Q: What does r2SCAN+U give for CeFe(PO4)2 (P-3)?
A: The max. atomic-sphere spin moment ms is 4.08 Bohr magnetons.

Q: What does r2SCAN+U+rVV10 give for VBr2Cl (Cmcm)?
A: The max. atomic-sphere spin moment ms is 1.73 Bohr magnetons and the altermagnetic stabilisation energy, min E_other − min EAM is -0.2 meV per magnetic atom.

Task: estimate the r2SCAN+U result for Ba3Cr2TaO9 (Ama2).
Answer: max. atomic-sphere spin moment ms 2.09 Bohr magnetons, mean spin splitting ⟨ΔEs⟩ of the filled bands (topmost 1 eV) 0.053 eV, avg. spin splitting (CBM to CBM + 1 eV) 0.11 eV and altermagnetic stabilisation energy, min E_other − min EAM 1.0 meV per magnetic atom

Q: What does r²SCAN give for ZrTi3Se6 (R-3)?
A: The max. atomic-sphere spin moment ms is 0.84 Bohr magnetons.

Task: estimate the r²SCAN result for Ti2Co2Pt2ZnAl (P-4m2).
Answer: max. atomic-sphere spin moment ms 1.66 Bohr magnetons, mean spin splitting ⟨ΔEs⟩ of the filled bands (topmost 1 eV) 0.060 eV, avg. spin splitting (CBM to CBM + 1 eV) 0.043 eV and altermagnetic stabilisation energy, min E_other − min EAM -1.7 meV per magnetic atom

Q: What does r²SCAN give for Ca2Fe2Si2C (C2/m)?
A: The max. atomic-sphere spin moment ms is 1.13 Bohr magnetons.

Experimentally, FePS3 (monoclinic layered, C2/m) has an ordered moment of 4.52 μB (single crystal, for Fe, 2 K, single-crystal neutron diffraction).
Q: What does r2SCAN+rVV10 give for FePS3 (P-1)?
A: The max. atomic-sphere spin moment ms is 3.43 Bohr magnetons.

Q: What does r2SCAN+U give for Ca2FeCrO5 (Pnma)?
A: The max. atomic-sphere spin moment ms is 3.69 Bohr magnetons, the mean spin splitting ⟨ΔEs⟩ of the filled bands (topmost 1 eV) is 0.005 eV, the avg. spin splitting (CBM to CBM + 1 eV) is 0.003 eV and the altermagnetic stabilisation energy, min E_other − min EAM is 6.3 meV per magnetic atom.